Calculated properties

PBE predicts that Fe replacing Ni (Fe_{Ni}) in VNiSi [F-43m, #216] (12.5% Fe) (remark: doubtful) has a density of states within about 0.4 eV of the Fermi level of 0.837 states/eV per atom and a spin polarisation near the Fermi level of 58.55 %.
LAK gives a film with its surfaces parallel to the (010) planes of ordered Sc0.5In0.5N (about 9 Å thick) an ionization potential of 4.3 eV.
MACE-MPA-0 (machine-learned potential) gives MgCdZnO3 [Cm, #8] a volume of 14 Å³ per atom.
PBE0@PBE predicts that a (1 1 0)-oriented SiO2 surface [I-4, #82] (12.5 Å film) has an electron affinity of 3.6 eV. Experiment gives SiO2 (phase not stated) an electron affinity of 0.9 eV.
SevenNet-l3i5 (machine-learned potential) gives a (0 0 1)-oriented monoclinic NiP2 surface [C2/c, #15] (14.5 Å film) a surface energy of 1.0 J/m².
PBEsol predicts that NbW3S4Se4 [P3m1, #156] has a density of states within about 0.4 eV of the Fermi level of 0.212 states/eV per atom.
PBEsol predicts that the (11-20) surface of ScAlO3 [R3c] (7.6 Å film) has an ionization potential of 6.6 eV.
HSE06 predicts that vanadium replacing Ta in TaWO4 [P-6m2, #187] (1 in 4) has a net spin moment of the cell of 2.091 μB and a largest spin moment on one atom of 1.385 μB.
vdW-DF2 gives a film with its surfaces parallel to the (100) planes of MnAlGe (about 10 Å thick) a work function of 4.5 eV.
WC predicts that a (0001)-oriented Au2Cu surface [P-3m1, #164] (13.3 Å film) has a density of states within about 0.2 eV of the Fermi level of 0.291 states/eV per atom.
PBEsol predicts that the (001) surface of Cu [Fm-3m] (5.5 Å film) has a work function of 4.7 eV. In experiments on it, the work function is 4.6 eV (single crystal, (001) face).
PBEsol gives a (11-20)-oriented Si2CGe surface [P3m1, #156] (5.1 Å film) a density of states within about 0.2 eV of the Fermi level of 0.432 states/eV per atom.
RPBE gives Sc2GaN3 [P-3m1, #164] a theoretical band gap of 0.8 eV.
PBE+D3 predicts that Sn replacing As (Sn_{As}) in ilmenite-type LiAsO3 (12.5% Sn) has a net spin moment of the cell of 1 μB and a largest spin moment on one atom of 0.059 μB.
PET-OMat-S (machine-learned potential) predicts that Ge replacing Al (Ge_{Al}) in RbKAl2F8 [Cmmm, #65] (1 in 4) has a substitution energy of 6.6 eV.
r²SCAN+rVV10 gives a (10-11)-oriented GeSb2Se2Te2 surface [R-3m, #166] (7.1 Å film) a work function of 4.6 eV.
LDA gives a (1 0 0)-oriented monoclinic GaAlO3 surface (11.8 Å film) a theoretical smallest direct gap of 3.240 eV. In the lab, GaAlO3 (alloy, R-3c) shows a band gap of 6.45 eV (film, XPS energy-loss onset).
RPBE predicts that a film with its surfaces parallel to the (010) planes of NbMo (about 9 Å thick ({110} on the underlying cubic axes), with Re for the outermost Mo) has a work function of 4.4 eV.
LDA predicts that ordered Mg0.75Cd0.25S [Pm-3m, #221] has a highest zone-centre vibration of the computed cell of 296.9 cm⁻¹ and an energy of mixing from CdS and MgS in the Fm-3m structure of 16.07 meV/atom.
HSE06 gives GeBiSbTe4 [R3m, #160] a theoretical smallest direct gap of 0.667 eV. Measurements on GeBiSbTe4 (trigonal, R-3m) find a band gap of 0.2 eV.
PBEsol predicts that neutral interstitial Cu (Cu_{i}) in Ca3PI3 [I4_132, #214] (28-atom cell) (remark: doubtful) has a net spin moment of the cell of 0.328 μB and a largest spin moment on one atom of 0.009 μB.
mBJ gives ScInGa2Al4O12 [Pm] (remark: doubtful) a hole mass (harmonic mean over directions) of 4.044 m_e.
rev-vdW-DF2 gives a freestanding sheet of CdI2-type HfSe2 (2 layers) a theoretical smallest direct gap of 1.441 eV. As measured, bulk HfSe2 (1T, P-3m1) has a smallest direct gap of 2.02 eV (reflectivity).
MACE-MPA-0 (machine-learned potential) predicts that Fe3Co2Ni [P4/mmm, #123] has a volume of 12 Å³ per atom.